First-principles data

- CsMn₂Bi₂ in I4/mmm: BLYP (remark: not the ground state) net spin moment 1.6 μ_B/atom
- MoFeIn in I4mm, on the lattice of MoFeAl: RPBE net spin moment 0.3 μ_B/atom
- lithium niobate-type TiFeO₃, +2.25% biaxial strain parallel to (0001), zero out-of-plane strain: LDA net spin moment 0.8 μ_B/atom
- awaruite (Ni₃Fe), +2.4% biaxial strain parallel to (001), zero out-of-plane strain: AM05 net spin moment 1.2 μ_B/atom; vs observed: unstrained Ni3Fe (Cu3Au type, Pm-3m): saturation moment per atom = 1.2 μB (0 K, ordered state)
- Ni2Cl3Br in C2/m: r2SCAN net spin moment 0.7 μ_B/atom
- MnHg in Pm3̄m, lattice fixed to that of MnPd: PBE net spin moment 1.6 μ_B/atom
- RuCo₂Cu in Cm: PBE net spin moment 0.9 μ_B/atom
- BaCo₂As₂ in I4/mmm, lattice fixed to that of SrCo₂As₂: PBEsol net spin moment 0.2 μ_B/atom
- TiWCo₄ in F4̄3m: PBEsol net spin moment 0.2 μ_B/atom
- VPt₂Se₄Te₂ in P3̄m1, (0001) biaxial strain, ε = -2%: PBE+D3(BJ) net spin moment 0.2 μ_B/atom
- Co₂TiO₅ in Cmcm: PBE+U net spin moment 0.0 μ_B/atom
- FeBC in P63mc, -1% biaxial strain in the (11-20) plane: PBE net spin moment 0.8 μ_B/atom
- Mo₃ReS₈ in P6̄m2, (0001) biaxial strain, ε = +3%: PBE+D3(BJ) net spin moment 0.0 μ_B/atom
- sarcopside-type Ni₃P₂O₈ in P2₁/c, at a pressure of 3 GPa: PBEsol net spin moment 0.5 μ_B/atom
- cubic perovskite barium ruthenate in Pm3̄m: revPBE (remark: doubtful) net spin moment 0.3 μ_B/atom; vs observed: saturation moment per atom = 0.16 μB (3C cubic perovskite)
- chromia in R3̄c, +1% biaxial strain parallel to (0001), zero out-of-plane strain: PBEsol+U net spin moment 0.0 μ_B/atom
- strontium iron niobate in P4/mmm: optB86b-vdW net spin moment 0.4 μ_B/atom
- calcium manganite in P6₃/mmc: LDA (remark: not the ground state) net spin moment 0.6 μ_B/atom
- Mn₂ZnAl in P4/mmm: LDA net spin moment 1.2 μ_B/atom
- MnPt₅Ni₆ in P4/mmm, +2% biaxial strain parallel to (001), zero out-of-plane strain: r2SCAN net spin moment 0.9 μ_B/atom
- ScAu₂FeO₄ in C2/m, (001) biaxial strain, ε = +0.5%: r2SCAN net spin moment 0.0 μ_B/atom
- Ba₂GdRuO₆ in C2/m: PBE+U net spin moment 0.0 μ_B/atom
- Mg₃VO₄ in Pm3̄m: r2SCAN net spin moment 0.0 μ_B/atom
- MnFe2 in P-3m1, +1.5% biaxial strain in the (0001) plane: WC net spin moment 1.7 μ_B/atom
- Sr₂MnVO₆ in P4/mmm: PBE net spin moment 0.3 μ_B/atom
- FeCo₂Ni in P6̄m2: PBE net spin moment 1.6 μ_B/atom
- L10 FeNi in P4/mmm: PBEsol net spin moment 1.6 μ_B/atom; vs observed: Fe0.5Ni0.5 (alloy, Fm-3m): saturation moment per atom = 1.65 μB (magnetisation)
- LiV₂O₄ in P2/m: r2SCAN net spin moment 0.4 μ_B/atom
- Li₂NiMn₃O₈ in R3̄m: r2SCAN (remark: not the ground state) net spin moment 0.8 μ_B/atom; vs observed: LiNi0.5Mn1.5O4 (alloy, spinel): saturation moment per atom = 0.469 μB (4.2 K)
- Hf₄VCN₄ in R3m: LDA net spin moment 0.0 μ_B/atom
- InLiMn₂O₄ in Pmm2: PBE net spin moment 1.2 μ_B/atom
- VNBr, atomically thin sheet: PBE net spin moment 0.3 μ_B/atom